Calculated properties

Calculations on Cs2K4I5Br in Amm2 with MS-PBEl yield a mean electron mass of 0.39 electron masses.
With SevenNet-0 (machine-learned potential), we obtain for ZrSe in Cmcm an energy of formation of -1.20 eV per atom.
Measurements on EuCd2Sb2 (P-3m1) find a saturation moment per atom of 1.39 μB (trigonal layered, CaAl2Si2 type, single crystal, 1.8 K, SQUID magnetization). With PBEsol, we obtain for EuCd$_{2}$Sb$_{2}$ in #164 a net moment of 1.40 μB per atom.
Calculations on the $\mathrm{Va_{Ta}}^{×}$ defect (site 3 of 3) in HfTa$_{3}$N$_{6}$ in #11 (vs. pure elements, 40 atoms/cell) with r2SCAN+SOC (remark: doubtful: it includes the strain energy of another functional's geometry) yield a defect formation energy of 6.64 eV.